{"compound": "Cd3BeS3Se", "space_group": "P4/mmm", "method": "WC", "calculated band gap Eg [eV]": 0.00}
{"compound": "monoclinic sodium chromium hydride (Na3CrH6)", "space_group": "C2/m, #12", "system": "-1.5% biaxial strain in the (001) plane", "method": "HSE06", "calculated band gap Eg [eV]": 4.45}
{"compound": "tetragonal Cs2MoOBr5", "space_group": "I4mm, #107", "method": "PBEsol+DMFT", "maximum long-time d-shell magnetic moment in the paramagnetic phase [μB]": 0.947, "largest instantaneous d-shell moment m_inst [μB]": 1.769}
{"compound": "tetragonal gold gallium sulfide (AuGaS2)", "space_group": "I-42d, #122", "method": "TASK", "calculated band gap Eg [eV]": 0.91}
{"compound": "MnNi6Zn", "space_group": "P4/mmm", "method": "SevenNet-l3i5 (machine-learned potential)", "bulk modulus K [GPa]": 139}
{"compound": "tetragonal Fe6Pt3PdNi2 intermetallic", "space_group": "P4/mmm, #123", "method": "PBEsol", "DOS within ~0.4 eV of EF [states/eV per atom]": 0.808, "spin polarization near the Fermi level [%]": -44.16, "Voigt–Reuss–Hill shear modulus [GPa]": 108.8, "polycrystalline Young's modulus (Hill) [GPa]": 280.3, "C11 [GPa]": 426.0, "C12 [GPa]": 81.81}
{"compound": "monoclinic copper hafnium zirconium selenide (Cu4HfZrSe6)", "space_group": "Pm, #6", "method": "HSE06+D3(BJ)", "calculated smallest valence-to-conduction band gap at the same k-point [eV]": 1.143}
{"compound": "cubic hafnium molybdenum silicide (Hf6MoSi)", "space_group": "Pm-3, #200", "method": "PET-OMAD-S (machine-learned potential)", "remark": "without LO-TO splitting", "ω_max(Γ) [cm-1]": 215}
{"compound": "triclinic C6H7IO3", "space_group": "P1, #1", "method": "r²SCAN", "electron effective mass [mₑ]": 1.94}
{"compound": "chalcopyrite ZnSnAs2", "space_group": "I-42d, #122", "system": "+2.4% uniaxial strain along [110], other dimensions held", "method": "r²SCAN", "calculated band gap Eg [eV]": 0.16, "experimental value": "unstrained ZnSnAs2 (I-42d): band gap = 0.7 eV (polycrystal, thermal gap from Arrhenius slope of high-temperature conductivity)"}
{"compound": "NaMnO2", "space_group": "P2/c", "method": "PBEsol", "unit-cell parameter a [angstrom]": 2.833, "unit-cell parameter b [angstrom]": 6.293, "lattice constant c [angstrom]": 5.539, "density [g cm⁻³]": 4.293, "⟨dNN⟩ [angstrom]": 2.013, "cell angle beta (conventional cell) [degrees]": 120.5, "experimental value": "NaMnO2 (β, Pmmn): density = 4.2 g/cm³"}
{"compound": "Pb2Se3", "space_group": "R-3c", "method": "vdW-DF-C09", "calculated band gap Eg [eV]": 0.00}